First-principles data

We ran PBE+D3(BJ) on an ultrathin sheet of trigonal ordered InSe0.5S0.5 (No. 164) (2 layers thick) and found that its calculated E_g^dir is 1.278 eV. When an Al-for-Si substitution (AlSi) (site 6 of 7) in monoclinic ordered W0.75Mo0.25Ge0.25Si1.75 (No. 6) (14.3% Al substitution) is calculated with LDA, the DOS near E_F (about ±0.4 eV) is 0.251 states/eV per atom. When a P-for-Si substitution (PSi) (site 6 of 7) in monoclinic Si7Ge6Sn (No. 8) (site fraction 1/21) is calculated with r2SCAN (remark: doubtful: it includes the strain energy of another functional's geometry), the energy of substitution is 0.65 eV. We ran LAK on neutral O in an interstitial position (O_i) in cotunnite-type CaH2 (No. 62) (48-atom simulation cell, H-rich chemical potentials) (remark: doubtful: it includes the strain energy of another functional's geometry) and found that its ΔE_f is -3.94 eV. When an ultrathin sheet of SbAsN2 is calculated with HSE06, the calculated bandgap energy is 2.74 eV. When monoclinic ordered Sn0.5Ge0.5Te0.75Se0.25 (No. 6) is calculated with rev-vdW-DF2, the ρ is 6.048 g/cm^3, the mean distance to the closest neighbouring atom is 2.820 Å, the length of lattice vector a is 4.699 Å, the lattice parameter b is 4.231 Å, the c lattice constant is 11.66 Å and the β (conventional cell) is 90.47 deg. We ran MACE-MPA-0 (machine-learned potential) on rocksalt InN(001) surface (film 14.1 angstroms in thickness) and found that its specific surface energy is 0.72 J/m². When cubic ReSTe(001) surface (No. 216) (film 5.1 angstroms in thickness) is calculated with LDA, the work function Φ is 4.87 eV. We ran BLYP on a thin film exposing the (111) face of NiSi2 (nickel silicide) (film thickness ~9 Å) and found that its calculated bandgap energy is 0.00 eV. We ran rev-vdW-DF2 on the (010) surface of PbSnS2 (Amm2) (10.3 Å film) and found that its VBM depth below vacuum is 5.07 eV. We ran vdW-DF2 on YLuTa2O8 (P2) and found that its hole effective mass (harmonic mean over directions) is 2.886 m_e. When the (100) face of tetragonal PtBi2 intermetallic (No. 139) (film 10.2 angstroms in thickness) is calculated with LDA (remark: doubtful: it includes the strain energy of another functional's geometry), the specific surface energy is 0.59 J/m². When monoclinic SbAs3Ta4O16 (No. 3) is calculated with HSE06 (remark: doubtful: it includes the strain energy of another functional's geometry), the mixing energy relative to AsTaO4 and SbTaO4 in the Pnna structure is -0.958 meV/atom. We ran MACE-MPA-0 (machine-learned potential) on orthorhombic ordered In0.5Al0.25Ga0.25P0.75As0.25 (No. 25) and found that its formation energy per atom is -0.35 eV per atom. We ran PBEsol on In substituting for Ge (site 2 of 2) in Ge2Sb2Te5 (Cm) (1 in 8) and found that its length of lattice vector a is 13.35 Å, its lattice parameter b is 6.051 Å, its c lattice constant is 9.409 Å, its average nearest-neighbor distance at the 6-coordinate dopant site is 3.036 Å and its change in average atomic volume is 0.116 %. When an In-for-Si substitution (InSi) in CaF2-type CoSi2 (site fraction 1/16) is calculated with PBEsol, the DOS near E_F (about ±0.4 eV) is 0.395 states/eV per atom. We ran PBEsol on orthorhombic Cs2NF(100) surface (No. 44) (film 5.6 angstroms in thickness) and found that its work function Φ is 1.57 eV. We ran SevenNet-l3i5 (machine-learned potential) on tetragonal KNa2AsO4(100) surface (No. 121) (film 5.7 angstroms in thickness) and found that its specific surface energy is 0.42 J/m². When bcc V(110) surface (film 4.2 angstroms in thickness) is calculated with PBE, the DOS near E_F (about ±0.2 eV) is 1.747 states/eV per atom. When trigonal ordered In0.5Ga0.25Al0.25N(11-20) surface (No. 156) (film 6.7 angstroms in thickness) is calculated with HSE06@PBE, the VBM depth below vacuum is 6.19 eV. When a neutral vacant C site (VC) (site 2 of 3) in monoclinic Nb2Si3C5 (No. 8) (periodic cell with 30 atoms) is calculated with PBEsol, the DOS near E_F (about ±0.4 eV) is 0.414 states/eV per atom. When Li4Mg4AsP3 (P-43m) is calculated with PBEsol+D3(BJ), the m_e* is 0.30 m_e. When the (10-10) surface of wurtzite BP (P63mc) (8.3 Å film) is calculated with PBE, the conduction band minimum below the vacuum level is 4.44 eV. When an ultrathin sheet of monoclinic CdSn5O6 (cadmium tin oxide) (No. 6) (2 layers thick) is calculated with PBE+D3(BJ) (remark: doubtful), the VBM depth below vacuum is 3.95 eV. We ran PET-OMat-S (machine-learned potential) on Ti substituting for Al (site 3 of 4) in InAl4Sb5 (Cm) (1 in 12) and found that its energy of substitution is 0.96 eV. When a Se-for-Cl substitution (SeCl) in rocksalt KCl (No. 225) (site fraction 1/16) is calculated with B3LYP, the calculated width of the largest electronic gap close to E_F is 3.514 eV, the calculated energy gap between occupied and unoccupied states is 1.813 eV, the M_tot per cell is 1 Bohr magnetons and the maximum atom-resolved spin moment is 0.516 Bohr magnetons. As measured, undoped KCl (Fm-3m) has a band gap of 8.5 eV. We ran PBE on rhombohedral ordered In0.8Al0.2P0.8As0.2(11-20) surface (No. 160) (film 6.2 angstroms in thickness) and found that its conduction band minimum below the vacuum level is 4.75 eV. When monoclinic In2Ga2AsN3 (No. 6) is calculated with PBEsol, the mean atomic volume is 15.7 Å³ per atom. When L10 PdPt(101) surface (film 11.2 angstroms in thickness) is calculated with PBEsol, the DOS near E_F (about ±0.2 eV) is 1.929 states/eV per atom. When rhombohedral ordered Sn0.25Ge0.75(11-20) surface (No. 160) (hydrogen-terminated film, 6.4 Å thick) is calculated with PET-MAD-S 1.6 (machine-learned potential), the γ (relative to bulk and molecular H2) is 0.437 J/m². When a neutral vacant N site (VN) in willemite-II Si3N4 (28-atom simulation cell, N-rich chemical potentials) is calculated with PBEsol+D3 (remark: doubtful: it includes the strain energy of another functional's geometry), the ΔE_f is 5.81 eV. We ran LDA on an Al-for-Ge substitution (AlGe) in rhombohedral GeSb2S4 (No. 160) (site fraction 1/4) and found that its calculated width of the largest electronic gap close to E_F is 0.399 eV and its calculated energy gap between occupied and unoccupied states is 0.000 eV.